Computed values

Calculations on FeNiF6 (R-3) (at a pressure of 4 GPa) with DFT-HSE06 (remark: doubtful: the run may have ended in a false, metastable or unconverged electronic or spin state) yield a calculated band-gap energy of 0.0 eV. With DFT (LDA), we obtain for Ti2VNi3 (R-3m) a near-Fermi-level density of states (DOS, window half-width ≈ 0.2 eV) of 1.377 states/eV per atom. Calculations on Ti2PtSiGe (Cmmm) with DFT-HSE06 yield a calculated band-gap energy of 0.0 eV. With r²SCAN+D3(BJ), we obtain for C18H10Cl2O2S2 (P-1) (remark: doubtful) a directional harmonic mean hole mass ⟨1/mh*⟩⁻¹ of 5.841 mₑ. Calculations on Pb2HfNbO6 (P4/mmm) with DFT-r2SCAN yield a calculated band-gap energy of 0.0 eV. Calculations on CsMg2I5 (C2) with GAM yield an E_form of -1.1 eV/atom. With DFT-HSE06, we obtain for HNiTe2 (Pmn21) a near-Fermi-level density of states (DOS, window half-width ≈ 0.2 eV) of 0.143 states/eV per atom. With optB86b-vdW, we obtain for Y3RuPb3Ge2 (P-62m) (remark: doubtful: it includes the strain energy of another functional's geometry) an E_form of -0.4 eV/atom. With RPA@r²SCAN, we obtain for Fe2NiB3 (R32) an E_form of 0.1 eV/atom. Calculations on Ga4P2AsSb (P3m1) (+1.5% (0001) biaxial strain) with DFT-HSE06 yield a calculated band-gap energy of 0.2 eV. When unstrained Ni (Fm-3m) is measured, the ordered moment is 0.62 μB (for Ni, neutron scattering). When unstrained Ni (fcc, Fm-3m) is measured, the magnetic anisotropy constant is -0.005 MJ/m³ (298 K). Calculations on nickel (Ni) (Fm-3m) (+1.5% (110) biaxial strain, out-of-plane dimension fixed) with DFT (LDA) yield a near-Fermi-level density of states (DOS, window half-width ≈ 0.2 eV) of 1.703 states/eV per atom, a Fermi-surface average of vF of 2.793 10⁵ m/s, a spin polarisation of the electronic states near the Fermi level of -79.21 %, a maximum spin magnetic moment on a single atom of 0.613 μ_B, a magnetocrystalline anisotropy energy (MAE, easy axis positive) of 0.016 meV/atom and a magnetocrystalline anisotropy energy per unit volume (positive values favor an easy axis) of 0.253 MJ/m³. With DFT-PBEsol, we obtain for In5GaAs3Sb3 (P3m1) a cell volume per atom of 30 A^3/atom. Calculations on V4ZrS10 (P-3m1) (-3% biaxial strain in the (0001) plane, other dimensions held) with DFT (LDA) yield a near-Fermi-level density of states (DOS, window half-width ≈ 0.4 eV) of 0.628 states/eV per atom and a maximum spin magnetic moment on a single atom of 0.004 μ_B. With HSEsol, we obtain for WTa5Al2 (P-4m2) a calculated band-gap energy of 0.0 eV. Calculations on Nb2TaIrO8 (Imm2) with DFT (LDA) yield a near-Fermi-level density of states (DOS, window half-width ≈ 0.4 eV) of 0.372 states/eV per atom. Calculations on Y2PdMn3In4 (P-4m2) with PET-OMat-S (machine-learned potential) (remark: without LO-TO splitting) yield an ω_max(Γ) of 241 cm⁻¹.